| formula | symmetry | case | method | remark | result | lab value |
|---|---|---|---|---|---|---|
| Nb4W5(110) surface | I4/mmm | - | r²SCAN | - | adsorption energy of H2O by r2SCAN -0.70 eV; adsorption energy of NH3 by r2SCAN -0.94 eV; adsorption energy of H2O less that of NH3 by r2SCAN 0.233 eV | - |
| Zr26MoO54 | Fm-3m | - | HSE06 | - | calculated band gap 3.91 eV | - |
| BiScO3 | R3c | - | HSE06 | - | volume 13.9 Å³ per atom | BiScO3 (C2): volume 13.73 Å³/atom (diffraction) |
| LiMg3(PO4)(P2O7) | Pnma | - | r²SCAN | - | volume 11.0 Å³ per atom | volume 11.06 Å³/atom (298 K, diffraction) |
| Cs2Pd3S4 | Fmmm | - | r2SCAN+rVV10 | - | density 5.08 g/cm³; energy above competing phases -81 meV/atom; cohesive energy 3.91 eV/atom | Cs2Pd3S4 (C2/m): density 5.07 g/cm³ (X-ray) |
| Mg2Pt3B | P4332 | no spin | r²SCAN | - | density 12.68 g/cm³; cohesive energy 5.10 eV/atom; states at Fermi level 0.215 per eV per atom | - |
| La3AgGeS7 | P63 | (10-10) surface | r²SCAN | - | ionization potential 5.70 eV | - |
| GeI2Cl | C2/m | - | r2SCAN+rVV10 | - | shear modulus 5 GPa; Young's modulus 13 GPa | - |
| pyrochlore neodymium zirconium oxide | - | - | HSE06 | 4f levels left out | calculated least direct gap 5.15 eV | - |
| Li10Zn4O9 | P42/nmc | - | r²SCAN | - | net moment 0.00 μB per atom | - |
| Cd2BeO3 | Cmc21 | - | G0W0@r2SCAN, before the exciton | - | calculated band gap by G0W0, before the exciton 2.39 eV | - |
| Sc3BO6 | Pnma | - | HSE06+D3 | - | calculated least direct gap 6.39 eV; density 3.79 g/cm³; energy above competing phases 26 meV/atom | - |
| BaSrAs3 | Pnna | (100) surface | r²SCAN | on the first side of (100), N next to Sr, H to As and Sr | barrier to splitting adsorbed NH3 in r2SCAN 1.13 eV; barrier to splitting gaseous NH3 in r2SCAN 0.51 eV; transition-state energy for splitting NH3 in r2SCAN 0.509 eV | - |
| La3Ga5O12 (lanthanum gallium garnet) | Ia-3d | - | r²SCAN | - | depth of the self-trapped hole's level 1.47 eV; hole self-trapping energy 0.423 eV | - |
| MnTe8S6O29(SO3) | P1 | - | r²SCAN | - | shear modulus 18 GPa; Young's modulus 43 GPa | - |
| TiTaC | C2/m | (31-1) surface | r²SCAN | - | surface energy 2.37 J/m² | - |
| BaCrN2 | P4/nmm | - | r²SCAN | - | volume 15.0 Å³ per atom | - |
| ZnBe3Se4 | P-43m | Si on Se's site | r2SCAN, against HSE06's band edges | - | defect's donor level, below the conduction-band bottom 2.75 eV | - |
| Hf4ZnGa11 | P4mm | - | r²SCAN | - | volume 16.6 Å³ per atom | - |
| Bi3SbSe6 | P21/m | - | r2SCAN+rVV10 | - | net moment 0.00 μB per atom | - |
| Li2RhGa(331) surface | F-43m | - | PBEsol | - | surface energy 1.16 J/m² | - |
| KAsS2 | P1 | no spin | r²SCAN | - | calculated least direct gap 2.16 eV | - |
| ordered Mg0.5Zn0.5S | Pmn21 | - | HSE06 | - | calculated band gap 3.89 eV | - |
| LuCu6O8 | Fm-3m | - | r2SCAN+U+rVV10 | - | shear modulus 45 GPa; Young's modulus 123 GPa | - |
| Ni7Pt5 | P2 | - | r²SCAN | - | energy of formation -0.10 eV per atom | - |
| spinel MgSc2Te4 | - | - | r2SCAN+rVV10 | - | density 4.74 g/cm³; energy above competing phases 8 meV/atom; cohesive energy 4.21 eV/atom | - |
| Ba3FeNb2O9(11-2) surface | P-3m1 | - | r²SCAN | - | surface energy 0.94 J/m² | - |
| BiSb3Te6 | R3m | - | r2SCAN+D4 | - | density 6.60 g/cm³; energy above competing phases 2 meV/atom | - |
| Nb2Mn3Al | P63/mmc | - | r²SCAN | - | lead of the lowest order, collinear or not, over parallel spins 185 meV per magnetic atom | - |
| Zr27AsTe26 | P-6m2 | - | r²SCAN | - | density 7.46 g/cm³; energy above competing phases 4 meV/atom; cohesive energy 5.04 eV/atom; states at Fermi level 0.13 per eV per atom | - |
| BaAu11Ga | C2/m | - | r²SCAN | - | energy of formation -0.25 eV per atom | - |
| Y3SbTe2 | C2/m | - | r2SCAN+rVV10 | - | volume 29.2 Å³ per atom | - |